Computed values

monoclinic HgNaSe in C2/m, ε_[001] = -1%, uniaxial by PBEsol -> theoretical smallest direct gap 1.172 eV
tetragonal MgO in I4/m by r2SCAN -> theoretical smallest direct gap 3.995 eV; vs experiment: MgO (rock salt, Fm-3m): band gap = 7.7 eV
YInOSe2 in P4/nmm by TM -> theoretical smallest direct gap 1.033 eV
orthorhombic Mg2Cd3Se5 in Imm2 by LDA -> theoretical smallest direct gap 0.949 eV
orthorhombic BiBa4I5 in Immm, [010], [001] shear strain component = +2.25% by GW (G0W0@r2SCAN) -> theoretical smallest direct gap 2.465 eV
orthorhombic Al3In5PSb7 in Pmm2 by HSE06 -> theoretical smallest direct gap 0.605 eV
tetragonal MgGe5O6 in P4mm, under 3 GPa pressure by vdW-DF -> theoretical smallest direct gap 1.194 eV
rhombohedral SnSi4C5 in R3m by PBEsol -> theoretical smallest direct gap 2.417 eV
orthorhombic AgCsSe in Cmcm by LDA -> theoretical smallest direct gap 1.708 eV
tetragonal CdLiAgSiSe4 in I-4 by vdW-DF3-opt1 -> theoretical smallest direct gap 1.171 eV
tetragonal WBaO4, ε = -3.6% along [001], all other strain components zero by evGW0@r2SCAN -> theoretical smallest direct gap 7.526 eV
Ga6As3P2Sb in Cm, +1% uniaxial strain along [001] by HSE06 -> theoretical smallest direct gap 1.017 eV, median energy of the optical transitions 3.945 eV
monoclinic AuScPbSe3 in P21/m by PBE0 -> theoretical smallest direct gap 1.561 eV
tetragonal Cu2ScLuO2Se2 in P4mm by mBJ -> theoretical smallest direct gap 2.101 eV
triclinic NaSeO4 in P-1, in the NaSO4 lattice by HSE06 -> theoretical smallest direct gap 5.680 eV, median energy of the optical transitions 12.04 eV
ZnSe in R3m by HSE06 -> theoretical smallest direct gap 2.405 eV; vs experiment: ZnSe (F-43m): band gap = 2.6 eV (300 K)
monoclinic C6H6O4 in P21, under 2 GPa pressure by r2SCANh -> theoretical smallest direct gap 4.240 eV
orthorhombic In5GaAs3Sb3 in Pmm2, in the GaIn5P3Sb3 lattice by HSE06 -> theoretical smallest direct gap 0.460 eV
hexagonal K4Na2PBi in P-6m2 by PBEsol (remark: doubtful: the gap is so narrow that the bands may be crossed or inverted) -> theoretical smallest direct gap 0.047 eV
monoclinic CdCu2SiS3Se in Cm by LDA -> theoretical smallest direct gap 1.096 eV
monoclinic SiO2 in P21, [100], [010] shear strain component = +3% by HSE06 -> theoretical smallest direct gap 7.415 eV, hole mass (harmonic mean over directions) 2.117 m_e, energy relative to the unstrained cell 1.122 meV/atom, shear stress 0.764 GPa; vs experiment: unstrained SiO2 (P42/mnm): optical gap = 8.75 eV (single crystal, 290 K, optical absorption threshold)
trigonal CoZnKH6 in P312, under 5 GPa pressure by WC -> theoretical smallest direct gap 1.644 eV
As4Te5 in P21/m by HSE06+D3 -> theoretical smallest direct gap 1.559 eV
rhombohedral Sr3Sb2O8 in R-3m, ε_biax = +2% in the (0001) plane, all other strains zero by evGW@r2SCAN -> theoretical smallest direct gap 5.658 eV
trigonal AlBN2 in P3m1 by LDA -> theoretical smallest direct gap 5.455 eV
cubic Ag3PO4 by TASK -> theoretical smallest direct gap 1.463 eV
tetragonal Ti2SrBaO6 in P4mm by PBEsol -> theoretical smallest direct gap 2.190 eV; vs experiment: Ti2SrBaO6 (alloy, Pm-3m): smallest direct gap = 3.96 eV (film, optical transmittance)
cubic perovskite ZrCaO3 by HSE06 -> theoretical smallest direct gap 5.337 eV
BeZn3S3Se in Cm by evGW0@r2SCAN -> theoretical smallest direct gap 4.069 eV
α-V2O5 in Pmmn by GLLB-SC -> theoretical smallest direct gap 3.442 eV; vs experiment: smallest direct gap = 2.3 eV (powder, diffuse reflectance)
triclinic In4Ag4Se5S3 in P1, +2% isotropic strain within the (001) plane by GW (G0W0@r2SCAN) -> theoretical smallest direct gap 0.936 eV
trigonal Hg5CdS5Se in P3m1 by M06-HF -> theoretical smallest direct gap 5.074 eV